First-principles data

We ran SCAN+rVV10 on Bi2CuAgSe4 (space group I-4, tetragonal) (P = 4 GPa) and found that its mean atomic volume is 27.2 Å³/atom.
When Si5GeS12 (space group C2, monoclinic) is calculated with PBEsol, the mean atomic volume is 25.5 Å³/atom.
When YTeBr (space group P4/nmm, tetragonal) is calculated with vdW-DF-cx, the mean atomic volume is 26.8 Å³/atom.
We ran PBEsol on BaCaMo2O8 (space group I-4) and found that its transverse sound velocity vt of the polycrystalline aggregate is 2.403 km s⁻¹ and its Debye temperature derived from elastic moduli is 328.1 K.
When Pb2CaTeO6 (space group C2/m, monoclinic) is calculated with DD-r2SCANH, the computed VBM–CBM gap is 4.44 eV.
We ran PBEsol on RhNaRb2I4Br2 (space group C2/m, monoclinic) (P = 1 GPa) (remark: doubtful) and found that its average high-frequency dielectric constant is 4.758 and its directionally averaged long-wavelength refractive index is 2.181.
We ran PBEsol on Sn2AgMg (space group P4/mmm, tetragonal) and found that its directionally averaged resistivity–mean free path product is 9.088 10⁻¹⁶ Ω m², its resistivity–mean free path product in the basal plane is 8.563 10⁻¹⁶ Ω m², its ρλ figure of merit for c-axis transport is 10.36 10⁻¹⁶ Ω m², its Hill-averaged Poisson ratio is 0.405, its longitudinal sound velocity vl (polycrystalline) is 3.359 km s⁻¹ and its transverse sound velocity vt of the polycrystalline aggregate is 1.341 km s⁻¹.
We ran LDA on L12 Rh3Nb (-3% isotropic strain within the (111) plane) and found that its mean atomic volume is 13.4 Å³/atom. Experimentally, unstrained Rh3Nb (Pm-3m) has a volume of 14.43 Å³/atom (diffraction).
We ran r2SCAN+D3(BJ)-ATM on AlSc2LuO6 (space group R3, rhombohedral) and found that its ε(0) is 16.3.
We ran PBEsol on Cu3Ni2 (space group C2/m, monoclinic) and found that its mean atomic volume is 10.9 Å³/atom.
We ran HSE06 on RhIrBaO6 (space group P312, trigonal) and found that its mean atomic volume is 14.8 Å³/atom.
When Cu2Sc2Ba3O5Te2 (space group I4/mmm, tetragonal) is calculated with r2SCAN, the mean atomic volume is 18.6 Å³/atom.
We ran PET-OMAD-S (machine-learned potential) on ordered Sc0.5Al0.5N (space group P4/nmm, tetragonal) (remark: without LO-TO splitting) and found that its highest optical phonon frequency at Γ is 765 cm⁻¹.
We ran PBEsol on LiSeSbS (space group Pm, monoclinic) ([001]–[010] shear strain: +1.5%) (remark: doubtful: the gap is so narrow that the bands may be crossed or inverted) and found that its computed minimum direct energy gap is 0.097 eV.
We ran HISS on V2HfS4Se2 (space group P-3m1, trigonal) and found that its computed VBM–CBM gap is 0.00 eV.
We ran r2SCAN on Al5C3N (space group P63mc, hexagonal) (-0.5% strain applied along the [11-20] axis) (remark: without LO-TO splitting) and found that its highest optical phonon frequency at Γ is 894 cm⁻¹. Measurements on unstrained Al5C3N (P63mc) find a highest zone-centre phonon of 855 cm⁻¹ (powder, Raman backscattering).
When SnCuPd2 (space group Fmmm, orthorhombic) is calculated with optB88-vdW, the D(E) averaged from about 0.4 eV below to about 0.4 eV above EF is 0.406 states/eV per atom.
We ran r2SCAN on AuPdRhZr (space group Pmmm, orthorhombic) and found that its mean atomic volume is 16.3 Å³/atom.
When Mn4GaAl (space group Cmmm) (-2.4% biaxial strain in the (001) plane) is calculated with r2SCAN, the mean atomic volume is 11.0 Å³/atom.
We ran PBEsol on bronze-phase titanium(IV) oxide ([001]–[010] shear strain: +1.5%) and found that its total energy per atom referenced to zero strain is 0.488 meV atom⁻¹ and its shear component of the stress tensor is 0.883 GPa.
When Sn2Ge4SiC (space group Fmm2) is calculated with HSE06 (remark: doubtful: the cell and its end members may not have kept one structure), the mixing enthalpy with respect to Pmm2 SnGe2C and Pmm2 SnGe2Si is -25.62 meV atom⁻¹.
We ran r2SCAN on SrMgAl2 (space group R3m) (remark: doubtful) and found that its intraband plasma energy for polarisation parallel to the c axis is 4.281 eV.
When GaPSiTe (space group P3m1, trigonal) is calculated with PET-OMat-S+D3(BJ) (machine-learned potential), the formation enthalpy is -0.10 eV atom⁻¹.
We ran PET-MAD-S 1.6 (machine-learned potential) on Al2Cu2Ag (space group P3m1, trigonal) and found that its mean atomic volume is 15.0 Å³/atom.
When Ta2Al3 (space group Fdd2) is calculated with HISS+SOC, the computed VBM–CBM gap is 0.00 eV.
We ran PBEsol on ZnMg3Ca (space group I4mm, tetragonal) and found that its D(E) averaged from about 0.2 eV below to about 0.2 eV above EF is 0.613 states/eV per atom, its intraband plasma frequency ωp (isotropic average) is 6.348 eV, its Drude plasma frequency for light polarized in the basal plane is 6.429 eV, its intraband plasma energy for polarisation parallel to the c axis is 6.183 eV, its directionally averaged resistivity–mean free path product is 10.16 10⁻¹⁶ Ω m² and its resistivity–mean free path product in the basal plane is 10.03 10⁻¹⁶ Ω m².
When GaAlN2 (space group P4/nmm) (at 2 GPa) is calculated with rVV10, the mean atomic volume is 9.2 Å³/atom.
When Hf2Mo2CN2 (space group Imm2) is calculated with r2SCAN, the mean atomic volume is 12.3 Å³/atom.
We ran AM05 on Cu3AgNi (space group Imm2, orthorhombic) (remark: doubtful: it includes the strain energy of another functional's geometry) and found that its formation enthalpy is 0.08 eV atom⁻¹.
We ran r2SCAN+D3(BJ) on HgLiBr3 (space group C2/m, monoclinic) (-1% isotropic strain within the (001) plane) (remark: without LO-TO splitting) and found that its highest optical phonon frequency at Γ is 283 cm⁻¹.
When Cu3Sn2Pb (space group R32) is calculated with PET-OMat-S (machine-learned potential), the mean atomic volume is 20.2 Å³/atom.
We ran rVV10 on HfSn2S4Se2 (space group P-3m1) and found that its conduction-band effective mass is 0.44 m₀.